Calculated properties

GFN1-xTB (tight binding) gives monoclinic GeSi$_{11}$ [Cm, #8] a polycrystalline longitudinal sound velocity of 7.772 km s⁻¹, a polycrystalline shear wave velocity of 4.371 km s⁻¹ and a Debye temperature from elastic wave velocities of 515.4 K.
r2SCAN+D3(BJ) gives trigonal Mg$_{2}$AsCl [P3m1, #156] (+2.4% biaxial strain in the (0001) plane) (remark: without LO-TO splitting) an ω$_{max}$(Γ) of 346 1/cm.
PET-MAD-S 1.6 (machine-learned potential) predicts that orthorhombic ordered Sn$_{0.2}$Ge$_{0.1}$Si$_{0.7}$ [Imm2, #44] has a G$_{Hill}$ of 42.61 GPa, a VRH Young's modulus of 107.1 GPa, a Poisson's ratio ν$_{H}$ in the Hill approximation of 0.257, an empirically estimated Vickers hardness of 6.434 GPa, a polycrystalline longitudinal sound velocity of 5.970 km s⁻¹ and a polycrystalline shear wave velocity of 3.416 km s⁻¹.
PBE predicts that trigonal IrCu$_{2}$ [P-3m1, #164] (-4.5% biaxial strain in the (0001) plane) (remark: doubtful) has a mean Fermi speed of 5.445 10⁵ m/s.
r2SCAN gives wurtzite ZnTe [P6$_{3}$mc, #186] an electron effective mass m* of 0.12 mₑ. Experimentally, ZnTe (F-43m) has an electron mass of 0.13 m_e.
r2SCAN gives orthorhombic Na$_{2}$ZnBr$_{4}$ [Pnma, #62] (-0.75% biaxial strain in the (001) plane) a longest Na bond length in the first coordination shell of 3.000 Å and a strain perpendicular to the (001) plane of 0.541 %.
PW91 gives trigonal Ti$_{4}$Cr$_{2}$CN [P-3m1, #164] an electronic DOS in a window of about ±0.2 eV centered on the Fermi energy of 0.695 states/eV per atom, a spin polarisation near the Fermi level of -1.99 % and a largest local spin magnetic moment μ$_{spin}$ of 2.184 μ_B.
r2SCAN predicts that CdSnO2 [P21/m] (on the lattice of PbSnO2) has a theoretical minimum direct band gap of 0.858 eV.
PBE gives monoclinic HfSi$_{2}$O$_{6}$ [C2, #5] (-0.8% biaxial strain in the (001) plane) a hole eff. mass (directional harmonic avg.) of 3.613 mₑ, an energy difference ΔE with respect to the unstrained lattice of 0.671 meV per atom and a direction-averaged in-plane stress σ$_{ip}$ (positive for tension) of -0.555 GPa.
SevenNet-l3i5 (machine-learned potential) gives MoSn2 [P6222] (+1.6% biaxial strain in the (0001) plane) (remark: doubtful: it relaxed to a cell whose proportions differ from the given one's by over 8%) a lowest zone-center optical phonon frequency (negative if imaginary) of -97.64 1/cm.
PBEsol gives cubic ordered Hf$_{0.75}$Ti$_{0.25}$C [Pm-3m, #221] (remark: without LO-TO splitting) an ω$_{max}$(Γ) of 607 1/cm.
MACE-MPA-0+D3(BJ) (machine-learned potential) predicts that TiSnS3Se [P3m1] (+2.4% biaxial strain in the (0001) plane, other dimensions held) has an energy difference ΔE with respect to the unstrained lattice of 11.61 meV per atom and a direction-averaged in-plane stress σ$_{ip}$ (positive for tension) of 3.435 GPa.
r2SCAN predicts that Ga5As3Sb2 [Cm] (remark: doubtful: the gap is so narrow that the bands may be crossed or inverted) has a theoretical bandgap of 0.12 eV. Measurements on GaAs0.6Sb0.4 (alloy, F-43m) find a band gap of 0.95 eV (298 K, E0 transition; flash-evaporated films and bulk samples, optical measurement).
r2SCAN+D3(BJ)-ATM gives tetragonal ordered Cd$_{0.5}$Zn$_{0.5}$Se [P-4m2, #115] a theoretical bandgap of 1.34 eV. When Cd0.5Zn0.5Se (alloy, F-43m) is measured, the band gap is 2.1 eV (experimental value quoted from Adachi's 2009 compilation).
r2SCAN gives trigonal ordered In$_{0.5}$Al$_{0.5}$N [P3m1, #156] an electron effective mass m* of 0.17 mₑ.
PET-OMat-S (machine-learned potential) gives monoclinic Fe$_{3}$CoB$_{4}$ [Pm, #6] a lowest zone-center optical phonon frequency (negative if imaginary) of 196.0 1/cm.